First-principles data

| Compound | Space group | Functional | Result | measured |
|---|---|---|---|---|
| Ca<sub>2</sub>Ga<sub>6</sub>Sr | P6/mmm | r2SCAN meta-GGA | formation enthalpy -0.58 eV per atom | - |
| Bi | Im-3m | r2SCAN+rVV10 | volume 30.6 Å3/atom | Bi (R-3m): volume 35.07 Å³/atom (78 K, diffraction) |
| CaN<sub>2</sub>V | P2<sub>1</sub>/m | r2SCAN meta-GGA | net magnetic moment μ 0.00 μB/atom | - |
| BeFH | P-1 | r2SCAN+rVV10 | net magnetic moment μ 0.00 μB/atom | - |